PBEsol predicts that TiSiO4 in Cmmm, No. 65 (uniaxially strained by +4.5% along [001]) has an a of 6.119 Å, a cell length b of 6.245 Å, a lattice constant c of 2.911 Å, a D_calc of 4.179 g/cm^3, an average distance from each atom to its closest neighbor of 1.830 Å and a minimum distance from O to its nearest neighbors of 1.776 Å.
LAK predicts that SnGe in P63/mmc (remark: doubtful) has an E − E(I-4m2) of -2.03 meV atom⁻¹.
PBE gives a freestanding sheet of In2ClBr (biaxial strain ε_∥ = +3%) a calculated band-gap energy of 2.37 eV.
r2SCAN predicts that zincblende ZnO (biaxially strained by -1.5% in the (111) plane) has an electron effective mass of 0.18 m_0. When unstrained ZnO (wurtzite, P63mc) is measured, the electron mass is 0.24 m_e.
PBE0 predicts that SnSi2Ge3 in I-4m2, No. 119 (biaxially strained by +0.75% in the (001) plane) has a calculated direct gap E_g,dir of 1.433 eV.
PBE gives wurtzite MgSe in P63mc a bulk modulus B_0 of 45 GPa. In experiments on MgSe (Fm-3m), the bulk modulus is 62.8 GPa (powder, energy-dispersive X-ray diffraction under pressure).
PBEsol gives ZnGeN2 in P21/c an E − E(Pna21) of 79.82 meV atom⁻¹.
PBE predicts that a sheet of C (+3% uniaxial strain along a shortest lattice vector) has a lowest optical phonon frequency at Γ (imaginary shown as negative) of 870.4 cm^-1.